First-principles data

Compound  Space group  System  observed  Functional  Remark  Volume [Å³ per atom]
silicon carbide (SiC)  C2/m, monoclinic  under uniaxial strain of -3.6% in the [100] direction  unstrained SiC (R3m): volume 10.33 Å³/atom (diffraction)  DFT-LDA  -  10.4
GaB2NAs2  P3m1, trigonal  -  -  AM05  -  13.2
Ta3Ga4  Immm, orthorhombic  -  -  HSE12  -  16.1
Al3B2P3As2  R3m, rhombohedral  biaxial ε_∥ = +1.5%, (0001) plane  -  GGA-PBEsol  -  18.0
PtAg3  Pm-3m, cubic  -  -  MS-PBEl  -  16.4
AuCu3Li4  P4/mmm  -  -  SG4  -  13.0
MgTiAg4  Cmmm, orthorhombic  -  -  HSE03  -  17.4
Cs2SeCl4Br2  I4/mmm, tetragonal  -  -  GGA-PBEsol  -  31.3
Ag2PbGeCl6  R3, rhombohedral  -  -  MACE-MPA-0 (machine-learned potential)  -  28.9
Pd4ZnGaP  P4/mmm, tetragonal  -  -  HSE  -  14.7
HfMoGe2  Imm2, orthorhombic  -  -  DFT-LDA  -  17.4
In2Ga2As3Sb  Amm2  -  -  GGA-PBEsol  -  26.9
Al4N3P  P3m1, trigonal  pressure: 6 GPa  -  OFR2  -  12.1
Cd2BeSeTe2  Imm2, orthorhombic  -  -  optB88-vdW  -  29.0
ScSbNi2O6  R3, rhombohedral  -  -  r²SCAN  not the ground state  10.8
C2INO  P-1  at 2 GPa  -  rVV10  -  17.7